Simulation summary

Hg2As3Br in C2/c, No. 15 was studied in PBEsol, where its theoretical smallest direct gap equals 1.057 eV. Within LDA, NaBrF2 in P6_3/mmc, No. 194 is found to have a theoretical smallest direct gap of 1.326 eV. Within LDA, Mg2Zn3S4Se in I-4m2, No. 119 is found to have a theoretical smallest direct gap of 2.338 eV. Within PBE0-1/3, KCu3O2 in P-3m1 is found to have a theoretical smallest direct gap of 4.208 eV. Within DD-RSH-CAM, ZnSbSe2S in P-1, No. 2 is found to have a theoretical smallest direct gap of 1.295 eV. Within AM05, HgBe3STe3 in Amm2, No. 38 is found to have a theoretical smallest direct gap of 0.711 eV. Within HSE06, discandium trisulfide in Pnma, No. 62 is found to have a theoretical smallest direct gap of 1.025 eV. In experiments on Sc2S3 (Fddd), the optical gap is 2.53 eV (at an unstated temperature, by diffuse reflectance, on a powder). Within PBEsol, ditantalum pentoxide in Pmmn, No. 59 (P = 10 GPa) is found to have a theoretical smallest direct gap of 2.701 eV. As measured, Ta2O5 (Amm2) at ambient pressure has a band gap of 4.0 eV (powder, diffuse reflectance). YAlN2 in P3m1, No. 156 (ε_biax = -1% in the (10-10) plane) was studied in DD-RSH-CAM, where its theoretical smallest direct gap equals 3.844 eV. CsRbK4Te2H2 in I4/mmm, No. 139 (-1.5% uniaxial strain parallel to [110]) was studied in HSE06, where its theoretical smallest direct gap equals 3.180 eV. CuAu-ordered In0.5Ga0.5P (+1% axial strain along [001] at fixed cross-section) was studied in TASK, where its theoretical smallest direct gap equals 1.995 eV. In the lab, unstrained In0.5Ga0.5P (alloy, F-43m) shows a band gap of 1.9 eV (295 K). Within HSE06, hafnium(IV) silicate in I4_1/a, No. 88 (using the HfGeO4 cell parameters) is found to have a theoretical smallest direct gap of 6.545 eV. beta′-molybdic anhydride (ε_biax = -2% in the (001) plane) was studied in AK13, where its theoretical smallest direct gap equals 1.844 eV. Experiment gives MoO3 (orthorhombic alpha-MoO3, Pnma) a smallest direct gap of 3.2 eV (nanostructure, diffuse reflectance spectroscopy). HfGe3O8 in P2/m was studied in r²SCAN+D3(BJ), where its theoretical smallest direct gap equals 2.338 eV. ordered In0.4Sc0.6N in C2/m, No. 12 (using the Y2Sc3N5 cell parameters) was studied in r²SCAN, where its theoretical smallest direct gap equals 1.724 eV. Within LDA, BiSbSTe2 in Cm, No. 8 is found to have a theoretical smallest direct gap of 0.372 eV. Within BLYP, Mg2CdZnO4 in P-4m2, No. 115 is found to have a theoretical smallest direct gap of 1.407 eV. Al3PAs2 in P3m1, No. 156 (P = 1.5 GPa) was studied in HSE06, where its theoretical smallest direct gap equals 3.144 eV. InBiTa2O8 in P-1, No. 2 (+1.6% biaxial strain parallel to (001), zero out-of-plane strain) was studied in RS-DDH+SOC, where its theoretical smallest direct gap equals 4.610 eV. MgLiVO4 in Cmcm (at 5 GPa) was studied in PBE0-1/3, where its theoretical smallest direct gap equals 6.796 eV. Experimentally, MgLiVO4 (Cmcm) at ambient pressure has a band gap of 3.43 eV (powder, UV-Vis diffuse reflectance). BaIrRhO6 in P312, No. 149 (-0.5% uniaxial strain parallel to [0001]) was studied in HSE06 (remark: doubtful), where its theoretical smallest direct gap equals 0.712 eV. KTiO3 in C2/m, No. 12 was studied in r²SCAN, where its theoretical smallest direct gap equals 2.365 eV. LaNiBi in F-43m was studied in HSE06, where its theoretical smallest direct gap equals 1.397 eV and its hole mass (harmonic mean over directions) equals 0.172 m_e. ordered Hg0.25Cd0.75Te in Amm2, No. 38 (using the HgZn3Te4 cell parameters) was studied in r²SCAN, where its theoretical smallest direct gap equals 0.964 eV. Experimentally, Hg0.25Cd0.75Te (alloy, F-43m) has an optical gap of 1.03 eV (film, electrodeposited, annealed at 300 C, optical absorption). rhombohedral barium metatitanate was studied in OFR2, where its theoretical smallest direct gap equals 2.697 eV. Measurements on BaTiO3 (tetragonal, P4mm) find a smallest direct gap of 3.05 eV (single crystal, 298 K, from k^2 extrapolation, optical absorption edge). Within PBEsol, zinc-blende aluminium arsenide (+3% uniaxial strain parallel to [110]) is found to have a theoretical smallest direct gap of 1.681 eV. Experiment gives unstrained AlAs (zincblende, F-43m) a smallest direct gap of 3.03 eV (300 K, excitonic gap, high impurity content, photoluminescence). Within TM, trilithium niobate in I4/mmm, No. 139 (+1.5% biaxial strain parallel to (110), zero out-of-plane strain) is found to have a theoretical smallest direct gap of 1.253 eV. Within r²SCAN, Mg2Cd3S4Se in Imm2, No. 44 (+1.5% biaxial strain parallel to (001), zero out-of-plane strain) is found to have a theoretical smallest direct gap of 2.065 eV. Within B1WC, NiAs-type baria is found to have a theoretical smallest direct gap of 3.756 eV. In the lab, BaO (NaCl type, Fm-3m) shows a smallest direct gap of 3.98 eV (single crystal, 2 K, direct gap at X point). InGa2P3 in I-4m2, No. 119 was studied in HSEsol, where its theoretical smallest direct gap equals 1.987 eV. Within HSE06, La5AgS8 in F-43m is found to have a theoretical smallest direct gap of 3.093 eV. BaCaSnO4 in Cmcm, No. 63 was studied in SCAN0, where its theoretical smallest direct gap equals 5.518 eV.